Calculated properties

tetragonal HfZnAl2 (P4/mmm, #123), spin-orbit: if heavy / the bands' velocities (r²SCAN, with PBEsol's spin-orbit correction) / unscreened plasma frequency (r2SCAN, spin-orbit corrected where applicable): 5.84 eV
monoclinic NiCrO2 (P21/m, #11) / DFT-r2SCAN (remark: the magnetic order is undecided) / magnetisation μ0M: 0.54 T / magnitude of the spin polarisation P at the Fermi energy: 100 % / magnetic energy difference ΔE = E_other − EFM (lowest-energy other order): -27 meV per magnetic atom
tetragonal Sn3SbAs2 (I4/mmm, #139) / r²SCAN+rVV10, from the Fermi surface / mean plasma frequency: 8.18 eV
monoclinic MnCrSe2 (C2/m, #12) / r²SCAN, Reuss's bound at 300 K / r2SCAN-calculated K_Reuss at 300 K: 52.2 GPa
orthorhombic Hg3Cd5As4Br4 (Pmm2, #25) / DFT-HSE06 / theoretical smallest direct gap: 1.91 eV
trigonal Tb5YN4 (P-3m1, #164) / DFT-r2SCAN (remark: 4f moments left out; the magnetic order is undecided) / magnetic energy difference ΔE = E_other − EFM (lowest-energy other order): 0.0 meV per magnetic atom
monoclinic Sc6C2O2N (C2/m, #12) / DFT-r2SCAN / modulus of rigidity (G): 113 GPa / modulus of elasticity in tension: 272 GPa
orthorhombic Y3InSe6 (Cmc21, #36) / AMSET without the carriers' screening of phonons (r²SCAN's bands fitted to HSE06's, with spin-orbit coupling) / hole mobility at 900 K (AMSET): 4 cm²/Vs / maximum p-type power factor at 900 K from AMSET: 3.8 μW/(cm K²) / Seebeck coefficient calculated with AMSET at 900 K and a hole concentration of 10¹⁹ cm⁻³: 436 uV/K / figure of merit zT at 900 K and optimal hole doping, using an assumed value of κl: 0.31 / AMSET hole mobility along the second-best axis at 900 K: 2 cm²/Vs / inverse hole lifetime due to polar phonons in the impurity-free crystal at 900 K: 409.4 per ps
hexagonal TiTa4N6 (P6322, #182) / DFT-PBEsol / average volume per atom: 10.7 Å3/atom
alpha-V3S / linear response in r²SCAN / electron-phonon coupling parameter λel-ph: 0.62
tetragonal AgCdIn2 (P4/mmm, #123) / DFT-r2SCAN / theoretical density: 8.46 g cm⁻³ / E_hull (compound itself excluded from the hull): 85 meV per atom / atomization energy per atom: 2.15 eV atom⁻¹ / electronic DOS g(EF): 0.32 per eV per atom
CrGeSe (Pmn21) / a learned potential, on a structure that the potential relaxed and DFT didn't / MLIP-relaxed volume (no DFT relaxation): 18.05 Å3/atom / formation energy from a machine-learning potential on its own relaxed structure without DFT relaxation: -0.197 eV atom⁻¹ / ΔE_MLIP vs. competing phases (MLIP-relaxed, not DFT-relaxed): 218 meV per atom
trigonal W2SiSe2S4 (P-3m1, #164) / optB86b-vdW / net magnetic moment μ: 0.00 μ_B/atom
orthorhombic Cs2WO3(SeO3) (Pnma, #62), (001)-oriented surface / DFT-r2SCAN / E_surf: 0.20 J m⁻²
GdFePd6 (Fm-3m) / DFT-r2SCAN / bulk modulus B0: 155 GPa
ilmenite-type ZnTiO3 (R-3) / r²SCANh / theoretical E_gap: 4.46 eV [measured: band gap 3.1 eV]
Ni2In-type MnCoSi (P63/mmc) / DFT-r2SCAN / theoretical density: 6.77 g cm⁻³ / E_hull (compound itself excluded from the hull): 90 meV per atom / atomization energy per atom: 4.58 eV atom⁻¹ / electronic DOS g(EF): 0.41 per eV per atom
Ba2PbTiO6 (P4mm), (101) surface / DFT-r2SCAN / E_surf: 0.97 J m⁻²
rhombohedral chromic sulphate (Cr2(SO4)3) (R-3, #148) / r²SCAN+U / average volume per atom: 12.4 Å3/atom [measured: volume 12.30 Å³/atom (diffraction)]
tetragonal SrCu2InSn (P4/nmm, #129) / DFT-r2SCAN / formation enthalpy: -0.26 eV atom⁻¹
trigonal Ti3S4 (P-3m1, #164), (0001)-oriented surface / r²SCAN+rVV10 / workfunction: 5.59 eV
tetragonal ZrTiRu4Sn2 (P4/mmm, #123) / r²SCAN+rVV10 / average volume per atom: 15.8 Å3/atom
triclinic Na3Li2SrNbNiAs4 (P1, #1) / DFT-HSE06 / theoretical E_gap: 1.11 eV
rhombohedral Sc20Zr7N26 (R-3m, #166) / DFT-r2SCAN / average volume per atom: 11.8 Å3/atom
rhombohedral CaCu2SnGeTe4 (R3m, #160), (10-17)-oriented surface / r²SCAN+rVV10 / E_surf: 0.34 J m⁻²
Li3MgCu2Si2 (P-4m2) / DFT-r2SCAN / theoretical density: 3.62 g cm⁻³ / E_hull (compound itself excluded from the hull): 33 meV per atom / atomization energy per atom: 3.18 eV atom⁻¹ / electronic DOS g(EF): 0.19 per eV per atom
orthorhombic Zr3CuO (Cmcm, #63), (130)-oriented surface / DFT-r2SCAN / E_surf: 1.67 J m⁻²
monoclinic Sr2PaP3 (C2/m, #12) / DFT-r2SCAN / theoretical E_gap: 1.18 eV
tetragonal Zr2NiOsSb2 (P-4m2, #115) / DFT-r2SCAN / net magnetic moment μ: 0.00 μ_B/atom
rhombohedral In2Ta4O11 (R-3c, #167) / DFT-r2SCAN / net magnetic moment μ: 0.00 μ_B/atom
orthorhombic YWB4 (Pbam, #55), start: r²SCAN, carriers: electrons / G0W0 from r²SCAN, with spin-orbit coupling where it matters, at 300 K / DOS mass of electrons mde from G0W0 quasiparticle bands: 1.53 m_0
rhombohedral AlV(BO3)2 (R-3, #148) / r²SCAN+U (remark: the magnetic order is undecided) / highest magnetic moment on any atom: 1.60 μ_B / magnetisation μ0M: 0.28 T / magnetic energy difference ΔE = E_other − EFM (lowest-energy other order): 0.0 meV per magnetic atom